First-principles data

Bi2TeS2 (No. 160) was studied in r²SCAN, of the electrons alone, at long wavelengths, where its n equals 3.688 and its birefringence Δn equals 1.137. Within r²SCAN, from the Fermi surface, IrCuBe2 (No. 225) is found to have an average plasma frequency ωp of 7.72 eV. Lu5YNiCu3 (No. 99) was studied in r2SCAN, where its average volume per atom equals 21.2 Å3/atom. NaTaB2O6 (No. 8) was studied in HSE06, where its calculated min. direct gap equals 5.96 eV, its volumetric mass density equals 4.02 g/cc and its energy above the convex hull of competing phases equals 34 meV per atom. Within r²SCAN, of the electrons alone, at long wavelengths, Ba3(AsO4)2 (No. 166) is found to have a n of 1.813 and a birefringence Δn of 0.018. AgTe3I (No. 53) was studied in HSE06, where its calculated energy band gap equals 1.55 eV. Within r²SCAN+rVV10, Li4CdP2 (No. 25) is found to have a magnetization M of 0.00 μB/atom. Within r²SCAN+rVV10, Rb2TeBr4 (No. 123) (remark: without LO-TO splitting) is found to have a highest Γ-point phonon frequency of 167 cm^-1. Within RPBE against the same structure, CaCdSn (No. 189) (compare: structure) is found to have a RPBE energy above the lower-energy polymorph in the attempt's report of 4 meV per atom. Pb3IBrF4 (No. 107) was studied in r²SCAN+rVV10, where its volumetric mass density equals 7.70 g/cc, its energy above the convex hull of competing phases equals 13 meV per atom and its energy of cohesion equals 3.80 eV atom⁻¹. Cs2AgInCl6 double perovskite was studied in rev-vdW-DF2, where its magnetization M equals 0.00 μB/atom. Within r2SCAN, MoSeS (No. 6) is found to have a formation energy from the elements of -0.86 eV atom⁻¹. Within the Wannier-Mott model (on r²SCAN's masses and permittivity), CHAsO (No. 156) is found to have a Wannier-Mott exciton binding energy of 0.117 eV and an effective Bohr radius of the Mott-Wannier exciton of 12.1 Å. Within DD-r²SCANH with spin-orbit coupling, spinel MgRh2O4 (Fd-3m) is found to have a difference between the lowest direct and fundamental band gaps (E_dir − Eg) in DD-r2SCANH of 0.00 eV. NaCaBi (No. 194) was studied in PBE, where its magnetization M equals 0.00 μB/atom. Within r2SCAN, Pd3CdTlPb (P-6m2) is found to have a formation energy from the elements of -0.27 eV atom⁻¹. KAlS2 (No. 140) was studied in r2SCAN, where its volumetric mass density equals 2.34 g/cc. Within r2SCAN, RbAuO2 (Cmcm) is found to have a magnetization M of 0.00 μB/atom. Within Boltzmann equation in PET-MAD (on a structure that the potential relaxed and DFT didn't), Bi2PtTe2Se3 (No. 166) (temperature: 300) is found to have a directionally averaged lattice contribution to the thermal conductivity at 300 K (MLFF + BTE) of 4.40 W m⁻¹ K⁻¹, an average isotopically pure lattice thermal conductivity at 300 K (BTE, machine-learning potential) of 4.50 W m⁻¹ K⁻¹, a mean frequency-normalised phonon linewidth at 300 K from MLIP-based Boltzmann transport of 2.7 % and a phonon MFP at 50% of cumulative κL at 300 K from the Boltzmann transport equation with an MLIP of 49.5 nm. Within r²SCAN+rVV10, KCo2Se2 (No. 139) (remark: the magnetic order is undecided) is found to have a maximum on-site magnetic moment of 2.21 Bohr magnetons, a saturation magnetisation μ_0M_s of 0.00 T, a magnitude of the spin polarization at the Fermi level of 0.0 % and an E(lowest non-FM order) − E(FM) of -2 meV per magnetic atom. In the lab, it shows an ordered moment of 0.72 μB (single crystal, for Co, SQUID-VSM magnetisation). antifluorite Rb2S was studied in the Bethe-Salpeter equation (on r²SCAN's bands), where its S1 exciton binding energy (BSE) equals 0.646 eV, its first bright exciton energy above S1 equals 0.000 meV, its energy of the first non-dark singlet exciton relative to the lowest singlet equals 0.000 meV, its total oscillator strength f_tot of the first bright exciton equals 2.70 per nm³, its oscillator strength f of the lowest-energy bright exciton, maximized over light polarization equals 2.7 per nm³ and its singlet–triplet energy gap ΔEST equals 131.1 meV. Hg7Br4 (C2/m) was studied in r²SCAN+D4, where its magnetization M equals 0.00 μB/atom. Within HSE06, rock-salt BaO is found to have a calculated min. direct gap of 3.27 eV. In the lab, it shows a smallest direct gap of 3.98 eV (NaCl type, single crystal, 2 K, direct gap at X point). Within r2SCAN, MgP4 (P21/c) is found to have an average volume per atom of 19.7 Å3/atom. Measurements on it find a volume of 19.46 Å³/atom (diffraction).